- YFO [Pm-3m]: DFT (PBE) net moment 0.54 μB/atom
- Si3C [P-4m2]: GFN1-xTB (tight binding) calculated band gap 0.00 eV
- WMoO6 [P4/mmm], at 2.5 gigapascals: DFT (PBEsol) volume 13.5 Å³/atom
- Ag2NiVF7 [Imma]: DFT (r2SCAN) largest spin moment on one atom 1.840 μB
- CsNaMnH6 [F-43m]: DFT (PBEsol) (remark: without LO-TO splitting) top optical phonon 1699 cm-1
- BaSnN2C2S2Cl2 [Pm], (001) in-plane biaxial strain of +0.8%: DFT (PBEsol) (remark: doubtful) hole mass (harmonic mean over directions) 0.990 m_e
- YSc2InN4 [I4/mmm]: DFT (PBE) lowest optical phonon at the zone centre (negative if imaginary) 52.46 cm⁻¹
- HfZrSi4 [P2/c]: DFT (PBEsol) density 6.620 g/cm³, mean distance to the nearest neighbour 2.629 Å, lattice constant a 4.961 Å, lattice constant b 8.900 Å, lattice constant c 4.962 Å, β of the conventional cell 119.0 °
- GaAlPSb [Pmm2], at the lattice parameters of GaAlAsSb: PET-OMat-S (machine-learned potential) shear modulus (Hill average) 33.80 GPa, Young's modulus (Hill average) 80.62 GPa, Poisson's ratio (Hill average) 0.193, longitudinal speed of sound in a polycrystal 4.796 km/s, transverse speed of sound in a polycrystal 2.959 km/s, elastic Debye temperature 324.6 K
- Pd [Fm-3m], at 3 GPa: MEAM (force field) volume 14.5 Å³/atom; vs observed: Pd (Fm-3m) at ambient pressure: volume 14.75 Å³/atom (diffraction)
- Te2V2O9 [Fdd2]: DFT (PBE) (remark: doubtful) hole mass (harmonic mean over directions) 3.043 m_e
- Sn3Ge2SiN8 [Pm], +1.5% strain along [100], no Poisson relaxation: RPBE calculated smallest direct gap 0.873 eV